Ge2Ni2Pd5Si2 in No. 156 was studied in LDA, where its atomic volume equals 14.2 Å³ per atom.
YCr2Ge2 in I4/mmm (on the lattice of YCr2Si2) was studied in mBEEF, where its N(E) within ~0.2 eV of EF equals 0.400 states/eV per atom and its highest spin moment of any atom equals 3.292 μ_B.
TiMoCo8Al2 in P3m1 was studied in SevenNet-l3i5 (machine-learned potential), where its stiffness matrix element C44 equals 28.94 GPa, its ν (Hill average) equals 0.377, its aggregate compressional wave velocity VP equals 5.804 km s⁻¹, its aggregate shear-wave velocity VS equals 2.579 km s⁻¹ and its θD from elastic constants equals 376.9 K.
Within SevenNet-0 (machine-learned potential), AgClRb2 in No. 63 is found to have an atomic volume of 43.3 Å³ per atom.
Within GGA-PBEsol, Ba2IrS6Sr in No. 225 is found to have an atomic volume of 25.3 Å³ per atom.
AlCu2GaY in No. 107 (P = 10 GPa) was studied in GGA-PBEsol, where its change in cell volume equals -7.976 %.
Within TASK, AsInMnSe in No. 160 (remark: not the ground state) is found to have a me* of 0.08 m₀.
Within GGA-PBEsol, KRb5Cu2Br4 in C2/m (on the lattice of KRb5Au2Br4) is found to have a Voigt–Reuss–Hill shear modulus of 6.02 GPa, an E_Hill of 15.49 GPa, a ν (Hill average) of 0.287, an aggregate compressional wave velocity VP of 2.511 km s⁻¹ and an aggregate shear-wave velocity VS of 1.371 km s⁻¹.
titanium monocarbide (TiC) in No. 194 was studied in SCAN, where its atomic volume equals 10.7 Å³ per atom. In the lab, TiC (Fm-3m) shows a volume of 10.13 Å³/atom (diffraction).
Pd2TeSeO6 in Cm (+1% uniaxial strain along [010]) was studied in LDA, where its theoretical energy band gap equals 0.78 eV.
Within MACE-MPA-0 (machine-learned potential), Al2TlZr in No. 123 is found to have a K0 of 88 GPa.
Within rev-vdW-DF2, CuSiS2Se in C2/m (+1.2% biaxial strain in the (001) plane) is found to have an atomic volume of 20.9 Å³ per atom.
Within GGA-PBEsol, Ca2InIrPd in No. 47 is found to have a configurational energy relative to the ordered Pmmn structure containing 0% unlike pairs of -3.160 meV per atom.
Within HSE, BaCa2O9Sc4 in No. 166 is found to have a theoretical minimum vertical band gap of 3.887 eV.
Na2H4ScO4Cl in P4/nmm (on the lattice of Na2H4AlO4Cl) was studied in EV93, where its one-third of the trace of the high-frequency dielectric tensor equals 2.511, its n∞ (orientational average) equals 1.585 and its Δn (ne − no) equals -0.026.
Within GGA-PBEsol, NScZr2 in No. 194 is found to have a N(E) within ~0.2 eV of EF of 1.124 states/eV per atom.